Simulation summary

Calculations on calcium metatantalate (CaTa2O6) (P4/mmm) with DFT (LDA) yield a calculated Eg of 2.02 eV. Experiment gives CaTa2O6 (phase not stated) a band gap of 4.0 eV.
With DFT-HSE06, we obtain for beta-hafnium molybdate (+3% uniaxial strain along [100], other dimensions held) a calculated Eg of 4.37 eV.
Calculations on InGeS3 (C2/m) (-3% biaxial strain in the (001) plane, other dimensions held) with HSE06+D3(BJ) yield a calculated Eg of 1.77 eV.
With DFT-r2SCAN, we obtain for ordered Sr0.5Ca0.5Br2 (Cmmm) a calculated Eg of 5.07 eV.
Calculations on Ba2ZrSnO6 (Fm-3m) with DFT-r2SCAN yield a calculated Eg of 4.79 eV. In experiments on BaZr0.5Sn0.5O3 (alloy, Pm-3m), the band gap is 4.2 eV (UV-vis diffuse reflectance at room temperature).
With HSE06+D3(BJ), we obtain for ordered LaPtI0.75Br0.25 (Cm) a calculated Eg of 1.44 eV.
Calculations on Cs5AuS2Se (P4/mmm) with DFT (LDA) yield a calculated Eg of 1.56 eV.
Calculations on ordered ZnSe0.6Te0.4 (C2/m) (on the lattice of Sn5Se3Te2) with DFT-HSE06 yield a calculated Eg of 1.27 eV.
With GW (G0W0 from PBE), we obtain for ordered CsCd0.5Zn0.5F3 (Fm-3m) a calculated Eg of 6.27 eV.
With DFT-HSE06, we obtain for ordered Lu2Se1.5S1.5 (Pmc21) a calculated Eg of 1.43 eV.
With DFT-PBEsol, we obtain for ordered Sc0.5Ga0.5N (R-3m) (on the lattice of ScInN2) a calculated Eg of 0.71 eV.
With SCAN+rVV10, we obtain for SrInS2Cl (C2/m) (on the lattice of SrBiS2Cl) a calculated Eg of 1.59 eV.
With rev-vdW-DF2, we obtain for Sc3CoPt2 (P4/mmm) a calculated Eg of 0.00 eV.
With DFT-PBEsol, we obtain for potassium aurate(III) (KAuO2) (Cmcm) (-0.75% biaxial strain in the (001) plane) a calculated Eg of 1.51 eV.
Calculations on AuAlO2 (Pna21) with OFR2 yield a calculated Eg of 0.69 eV.
Calculations on Ti (Pm-3n) with DFT-HSE06 yield a calculated Eg of 0.00 eV. When Ti (P63/mmc) is measured, the band gap is 0 eV (a metal, no gap).